DFT results

- Li$_{3}$AlSb$_{2}$(102) [I-42d]: DFT (r2SCAN) VBM depth below vacuum 4.5 eV
- Zn14InGa3O20 [P2/m]: hybrid DFT (HSE06) calculated band gap 2.7 eV
- Ti$_{3}$O [P312]: DFT (r2SCAN) volume per atom 14 A^3/atom [expt.: Ti3O (P-31c): volume = 13.72 Å³/atom (diffraction)]
- LaAg2VO5 [I4/mcm]: DFT (PBEsol) ρ 6.29 g/cm^3
- Sr$_{3}$Sn$_{4}$As$_{5}$ [P-3m1]: r²SCAN+rVV10 K$_{0}$ 47 GPa
- Ba$_{2}$ThZrO$_{6}$ [P2$_{1}$/c]: DFT (r2SCAN) volume per atom 17 A^3/atom
- Cu4As7TeO24 [C2], (001) surface: RPBE (remark: relaxed again to a c axis 7% longer than its try's) O adsorption energy (RPBE) 3.53 eV, *OOH adsorption energy ΔE from RPBE 3.91 eV, difference in adsorption energy (O minus OOH) calculated with the RPBE functional -0.38 eV
- Ni$_{21}$Cd$_{5}$In$_{9}$Sb$_{7}$ [P-6]: DFT (r2SCAN) enthalpy of formation -0.2 eV/atom
- BaTa$_{26}$W$_{20}$As$_{4}$ [P4/mmm]: r²SCAN+rVV10 surface energy γ of the lowest-energy face in its most stable termination 0.84 J m⁻²
- lanthanum diselenide [P2$_{1}$/c]: hybrid DFT (HSE06) net spin moment 0.0 μ_B/atom
- Ga$_{5}$IrSi$_{3}$O$_{15}$ [P2$_{1}$/m], carriers: both: hybrid DFT (HSE06) minimum vertical separation between the two lowest conduction bands near the CBM (HSE06, up to 5 eV) 0.84 eV, minimum effective mass of holes over all directions at the HSE06 level 1.76 mₑ, assured hole density-of-states effective mass (HSE06) 6.27 mₑ, HSE06 hole complexity factor 2.1, assured p-type complexity factor at the HSE06 level 1.6, smallest HSE06-calculated vertical energy distance from the hole band to the next band near the VB edge 0.47 eV
- Hf$_{2}$CuZnGe$_{2}$(112) [Immm], slab: large: DFT (r2SCAN) H adsorption energy (r2SCAN) -0.35 eV
- In$_{2}$GaAlTe$_{4}$ [P3m1]: r²SCAN+rVV10 calculated smallest direct gap 0.95 eV
- NbMoC [P3m1]: DFT (r2SCAN) G 144 GPa, Young's modulus E 362 GPa
- double perovskite UMgBa₂O₆(110) slab, on: anion: DFT (r2SCAN) adsorption energy of atomic hydrogen on a surface anion -0.61 eV
- K$_{2}$BaLa$_{2}$Ti$_{4}$O$_{13}$ [I4/mmm]: DFT (r2SCAN) enthalpy of formation -3.3 eV/atom
- CrFe$_{3}$Co$_{4}$ [R-3m]: DFT (r2SCAN) largest local moment 3.08 μB, saturation magnetic polarisation J$_{s}$ 2.27 T, absolute value of the spin polarization at E$_{F}$ 74 %, energetic preference for ferromagnetism over the lowest-lying alternative ordering 78 meV per magnetic atom
- Rb$_{3}$Ho$_{2}$I$_{9}$ [P6$_{3}$/m]: hybrid DFT (HSE06) (remark: 4f levels left out) calculated band gap 3.9 eV
- andalusite (Al$_{2}$SiO$_{5}$): DFT (r2SCAN) calculated smallest direct gap 5.67 eV [expt.: band gap = 9.2 eV (andalusite, 300 K, normal-incidence specular reflectance)]
- HfGa$_{2}$Al(20-21) [P-3m1]: DFT (r2SCAN) electron work function 4.3 eV
- B2 ZrOs(100): DFT (r2SCAN) surface energy 2.7 J m⁻²
- PtAg$_{2}$(31-2) [C2/m]: r²SCAN+rVV10 surface energy 1.5 J m⁻²
- GeNb2S4 [Pmma]: r²SCAN+rVV10 K$_{0}$ 87 GPa
- SrTi$_{3}$O$_{7}$ [P2$_{1}$/m], point defect H$_{\mathrm{i}}$: the study of a defect (r²SCAN, against HSE06's band edges, with one trapped carrier's self-interaction removed) E$_{f}$(defect) at E$_{F}$ = (E$_{V}$ + E$_{C}$)/2 for the most favorable chemical potentials 0.00 eV